Crystal & Space group & Case & Functional & Remark & Result & experimental value \\
\hline
tetragonal Ti$_4$CN$_3$ & P4/mmm & +2% uniaxial strain along [001] & DFT (PBE) & - & density of states N(E) averaged over approximately E$_F$ ± 0.2 eV 0.403 states/eV per atom; strain energy 5.676 meV/atom; uniaxial stress (tension positive) 9.142 GPa & - \\
trigonal Al$_4$TaC$_4$ & P$\bar{3}$m1 & - & DFT (PBE) & - & density 5.403 g/cm^3; average nearest-neighbor distance 2.022 angstrom; a-axis lattice constant 3.309 angstrom; c-axis lattice parameter 21.84 angstrom; avg. NN distance at the Ta site (6 neighbors) 2.306 angstrom & - \\
monoclinic ZrSnS$_2$Se$_2$ & C2 & -3% uniaxial strain along [010] & DFT (PBE) & - & longest Se–neighbour distance in the first coordination sphere 2.566 angstrom; avg. transverse strain ε$_T$ 1.641 % & - \\
rhombohedral Ti$_3$MoCo$_8$ & R3m & - & SevenNet-l3i5 (machine-learned potential) & - & c$_{44}$ 71.38 GPa; Poisson's ratio (Voigt–Reuss–Hill average) 0.335; longitudinal sound speed in the polycrystalline material 6.261 km/s; shear sound speed (polycrystalline) 3.116 km/s; θ$_D$ from elastic constants 452.0 K & - \\
monoclinic SnSi$_3$C$_2$Ge$_2$ & Cm & -1% uniaxial strain along [100] & GFN1-xTB (tight binding) & - & density of states N(E) averaged over approximately E$_F$ ± 0.2 eV 0.047 states/eV per atom & - \\
InGaPAs & R3m & +1% biaxial strain in the (0001) plane, other dimensions held & HSE06@PBE & - & calculated direct gap E$_g$,dir 0.457 eV & - \\
monoclinic V$_4$Ni$_4$GeSi$_3$ & Pm & - & WC & doubtful: it includes the strain energy of another functional's geometry & ΔH$_f$ -0.56 eV per atom & - \\
monoclinic WNb$_5$ & P2/m & - & MACE-MPA-0 (machine-learned potential) & without LO-TO splitting & highest-frequency Γ mode without LO–TO splitting 200 cm-1 & - \\
trigonal ordered Hf$_{1.5}$Zr$_{1.5}$C$_2$ & P3m1 & on the lattice of Hf3Ti3C4 & DFT-LDA & - & density of states N(E) averaged over approximately E$_F$ ± 0.2 eV 0.219 states/eV per atom & - \\
tetragonal TiMoCr$_2$C$_2$ & P4mm & - & SevenNet-0 (machine-learned potential) & - & V/N 10.8 Å³/atom & - \\
orthorhombic Ba$_2$CaTi$_3$O$_9$ & Amm2 & -0.75% biaxial strain in the (001) plane & DFT (PBEsol) & - & calculated VBM–CBM gap 2.22 eV & - \\
tetragonal CsPbClBr$_2$ & P4/mmm & - & DFT-LDA & doubtful: it includes the strain energy of another functional's geometry & ΔH$_f$ -1.52 eV per atom & - \\
rhombohedral Cd$_2$Zn$_3$S$_3$Se$_2$ & R3m & - & r2SCAN meta-GGA & - & V/N 23.1 Å³/atom & - \\
NaCl-type BAs & - & - & HSE06 hybrid DFT & - & calculated VBM–CBM gap 0.00 eV & BAs (F-43m): band gap = 1.8 eV (approximate value) \\
tetragonal TaMoCo$_6$ & P4/mmm & - & EAM (force field) & - & c$_{44}$ 109.0 GPa; Poisson's ratio (Voigt–Reuss–Hill average) 0.363; longitudinal sound speed in the polycrystalline material 4.914 km/s; shear sound speed (polycrystalline) 2.277 km/s; θ$_D$ from elastic constants 331.1 K & - \\
orthorhombic Ti$_2$PtPdSi$_2$ & Pmn2$_1$ & +2.4% uniaxial strain along [001] & DFT (PBE) & - & strain energy 6.423 meV/atom; uniaxial stress (tension positive) 5.684 GPa & - \\
monoclinic FeCoPt & C2/m & +2% biaxial strain in the (100) plane & DFT (PBEsol) & - & density of states N(E) averaged over approximately E$_F$ ± 0.2 eV 0.953 states/eV per atom; spin polarization near the Fermi level -64.36 %; maximum local spin moment 2.769 Bohr magnetons; half-trace of the in-plane stress tensor (compression negative) 7.440 GPa & - \\
monoclinic In$_2$B$_3$N$_3$P$_2$ & Cm & - & r2SCAN meta-GGA & - & density 5.171 g/cm^3; average nearest-neighbor distance 1.760 angstrom; a-axis lattice constant 10.01 angstrom; cell length b 3.243 angstrom; c-axis lattice parameter 7.899 angstrom; conventional-cell β 113.6 ° & - \\
zincblende AlN & - & -2% biaxial strain in the (111) plane & r2SCAN meta-GGA & without LO-TO splitting & highest-frequency Γ mode without LO–TO splitting 701 cm-1 & AlN (F-43m): highest zone-centre phonon = 646 cm⁻¹ (film, infrared spectroscopic ellipsometry) \\
rhombohedral ordered Sn$_{0.3}$Ge$_{0.6}$Si$_{0.1}$ & R3m & - & DFT (PBEsol) & - & ΔH$_f$ 0.06 eV per atom & - \\
monoclinic TaW$_3$GeSi$_7$ & Cm & +3% uniaxial strain along [010] & DFT (PBE) & doubtful: the average over energy may be far from the value at the Fermi level itself, and can even change the other way & density of states N(E) averaged over approximately E$_F$ ± 0.4 eV 0.216 states/eV per atom & - \\
L21 LaCu$_2$In & - & -4.5% uniaxial strain along [111] & PET-OMat-S (machine-learned potential) & without LO-TO splitting & highest-frequency Γ mode without LO–TO splitting 156 cm-1 & - \\
trigonal WMoSe$_2$Te$_2$ & P3m1 & - & HSE06 hybrid DFT & - & calculated direct gap E$_g$,dir 0.943 eV & - \\
monoclinic HfZrSn$_2$S$_8$ & Pm & -2% biaxial strain in the (001) plane & r²SCAN+D3(BJ) & - & hole eff. mass (directional harmonic avg.) 0.611 mₑ & - \\